First-principles data

## TaNb3As2Bi2 (Pmm2, no. 25), +1.5% uniaxial strain along [001]
WC results
V/N: 20.3 A^3/atom

## Li2ScTa (Pmm2, no. 25), +1.5% uniaxial strain along [100]
PBEsol results
V/N: 18.8 A^3/atom

## Nb2W2Mo3 (R3m, no. 160), at 5 GPa
PET-OMat-S (machine-learned potential) results
V/N: 16.7 A^3/atom

## FeSi (Pm-3m, no. 221)
PBEsol results
V/N: 10.2 A^3/atom

## CsGeClI2 (Pmm2)
optB88-vdW results
V/N: 38.0 A^3/atom

## Co2Pt3Si10 (I4/mmm), at 6 GPa
PBEsol results
V/N: 14.0 A^3/atom

## Li2PdGa (F-43m, no. 216)
SevenNet-l3i5 (machine-learned potential) results
V/N: 14.3 A^3/atom

## NiAs (Cmc21, no. 36)
PBE results
V/N: 14.5 A^3/atom
expt.: volume = 14.27 Å³/atom (diffraction)

## orthorhombic-I ZrO2
rigid-ion Morse (force field) results
V/N: 11.9 A^3/atom
expt.: ZrO2 (P21/c): volume = 11.72 Å³/atom (diffraction)

## CuCoPtNi (Pmmm)
PBE results
V/N: 12.6 A^3/atom

## Cs3Cl2Br (Immm, no. 71), -2.4% uniaxial strain along [100]
PBEsol results
V/N: 42.6 A^3/atom

## Mg2ZnO3 (Immm, no. 71), +4.5% biaxial strain in the (001) plane
rigid-ion Morse (force field) results
V/N: 10.0 A^3/atom